Computed values

When the Ca–MgS–InP(110) heterostructure with 2 atomic planes of MgS is calculated with our DFT code (PBE), the electron injection barrier is 0.159 eV, the midgap state density (log10) is 13.13 per eV and cm² and the interface separation work (W_sep) is 1.09 J m-2.
When ErNiSb2 (P4/nmm) is calculated with r2SCAN meta-GGA, the calculated density is 8.97 g/cc, the formation energy ΔE_cp relative to the most competing phases is 74 meV per atom and the D(E_F) is 0.56 per eV per atom.
We ran HSE06+D3 on chalcopyrite silver thiogallate and found that its magnetic moment is 0.00 μ_B/atom.
When NiLaSi2 (No. 63) is calculated with r2SCAN meta-GGA, the calculated density is 5.85 g/cc, the formation energy ΔE_cp relative to the most competing phases is -25 meV per atom, the E_coh per atom is 5.31 eV atom⁻¹ and the D(E_F) is 0.41 per eV per atom.
When WSe2:Nb (N_Nb = 10^19.9 cm⁻³, T_growth = 900 °C, anion share = 0.6) is calculated with VASP (PBEsol with hybrid band edges), the log10 of the p-type carrier density in 1/cm³ is 19.13, the log10 dopant solubility [cm^-3] is 20.69 and the supersaturation in energy terms is -0.491 eV.
We ran r²SCAN, with faces that a learned potential relaxed and DFT didn't on SnInO3F (No. 84) and found that its energy of formation of a 5 nm nanocrystal based on surface slabs optimised with an ML potential instead of DFT is -1.817 eV atom⁻¹.
When LuCu2InO4 (R-3m) is calculated with r2SCAN meta-GGA, the magnetic moment is 0.00 μ_B/atom.
When tantalum trisulfide (No. 11) is calculated with rev-vdW-DF2, the mean atomic volume is 18.1 A^3/atom. When TaS3 (C2/m) is measured, the volume is 19.46 Å³/atom (293 K, diffraction).
When RhCaSi (No. 14) is calculated with r2SCAN meta-GGA, the magnetic moment is 0.00 μ_B/atom.
When GaAs: GaAs with 2 N and 1 O added, and 1 As removed, in charge state +1, structure a672e3 is calculated with our DFT code (PBEsol), the E − E_start is -0.91 eV.
When Ru: the Ru(0001) surface with 1 N, 1 O, 1 Ru and 1 H added, structure a033c6 is calculated with our DFT code (PBEsol), the E − E_start is -1.38 eV.
When Ba4Sb2Te (No. 122) is calculated with the study of doping limits (r²SCAN+rVV10, against HSE06's band edges), the p-type dopability limit above the valence band edge is 0.01 eV and the upper limit of the Fermi level under n-type doping, measured down from the CBM is 0.25 eV.